Computed values

We ran DFT (LDA) on Sr2HfSnO6 [C2/m, monoclinic] (remark: without LO-TO splitting) and found that its ω_max(Γ) is 811 cm-1.

As measured, LuPO4 (I41/amd) has a band gap of 8.27 eV (approximate value). We ran AM05 on zircon-type LuPO4 and found that its calculated bandgap is 6.07 eV.

When an atomically thin sheet of SnS2 is calculated with PBEsol+D3, the conduction band minimum below the vacuum level is 5.19 eV.

We ran DFT-PBE on MgZr3 [Pm-3m, cubic] and found that its incompressibility is 80 GPa.

When Nb3Mo3Al2 [Pmm2, orthorhombic] is calculated with WC, the calculated bandgap is 0.00 eV.

We ran MACE-MPA-0 (machine-learned potential) on In3Li5O4 [C2/m, monoclinic] and found that its incompressibility is 31 GPa.

We ran GLLB-SC on In2Ga4ScAlSe12 [P1, triclinic] (+0.75% biaxial strain in the (010) plane) and found that its calculated bandgap is 1.31 eV.

We ran DFT-PBEsol on Ni3Cu4 [C2/m, monoclinic] and found that its magnetic moment is 0.03 μB per atom.

When WReSSe3 [P3m1, trigonal] is calculated with DFT-PBEsol, the density of states within about 0.2 eV of the Fermi energy is 0.571 states/eV per atom, the spin polarisation in the vicinity of the Fermi level is 10.65 % and the maximum atom-resolved spin moment is 0.249 μ_B.

When an atomically thin sheet of W2S3Se (+1% uniaxial strain along a shortest lattice vector) is calculated with DFT-HSE06 (remark: doubtful), the conduction band minimum below the vacuum level is 3.51 eV.

When InGa2Sb2As [P3m1] (at 6 GPa) is calculated with DFT-PBEsol (remark: doubtful: the gap is so narrow that the bands may be inverted), the effective mass of electrons is 0.03 mₑ.

We ran PET-OMat-S (machine-learned potential) on Mn3Ni3AsP2 [P-62m, hexagonal] (remark: not the ground state) and found that its incompressibility is 128 GPa.

We ran DFT-PBE on AgCu5I6 [Pm, monoclinic] (+0.75% uniaxial strain along [010]) and found that its lattice constant a is 7.534 angstrom, its cell parameter along the b axis is 4.376 angstrom, its cell length c is 10.70 angstrom, its ρ_calc is 5.588 g/cm^3, its mean nearest-neighbour (NN) spacing is 2.652 angstrom and its minimum first-shell distance around I is 2.624 angstrom.

When SiSn [P-3m1] is calculated with PET-OMAD-S (machine-learned potential), the volume per atom is 26.5 Å³/atom.

When CrN [P-6m2, hexagonal] is calculated with DFT (LDA), the density of states within about 0.2 eV of the Fermi energy is 0.640 states/eV per atom and the ⟨vF⟩ is 3.592 10⁵ m/s.

We ran PBE+D3(BJ) on Mo2S2SeTe [P3m1, trigonal] (+1% uniaxial strain along [11-20]) and found that its average transverse strain is -0.182 %.

When In7As3Sb4 [Cm] is calculated with PET-OMAD-S (machine-learned potential), the incompressibility is 45 GPa.

In the lab, NbN (P-6m2) shows a volume of 10.44 Å³/atom (diffraction). When WC-type NbN [P-6m2, hexagonal] is calculated with PET-OMat-S (machine-learned potential), the volume per atom is 11.1 Å³/atom.

We ran DFT-PBEsol on LiCrS2 [C2/m, monoclinic] (+1% uniaxial strain along [001]) and found that its magnetic moment is 0.00 μB per atom.

Experimentally, CdS (P63mc) has a bulk modulus of 59 GPa (hexagonal, 293 K, polycrystal average from single-crystal data). When wurtzite CdS [P63mc] is calculated with Stillinger-Weber (force field), the incompressibility is 61 GPa.

When CuInPI [I2_12_12_1, orthorhombic] (+4.5% shear strain between [010] and [001]) is calculated with DFT-PBE, the E_strain is 2.520 meV atom⁻¹ and the shear component of the stress tensor is 0.633 GPa.

When Sr2HfNbO6 [Pmmm, orthorhombic] is calculated with MACE-MPA-0 (machine-learned potential) (remark: without LO-TO splitting), the ω_max(Γ) is 689 cm-1.

We ran SevenNet-l3i5 (machine-learned potential) on YInGa2O6 [R3] (remark: without LO-TO splitting) and found that its ω_max(Γ) is 606 cm-1.

We ran DFT-PBE on MgZn5O6 [R3, rhombohedral] (remark: doubtful: it includes the strain energy of another functional's geometry) and found that its E_form is -1.66 eV atom⁻¹.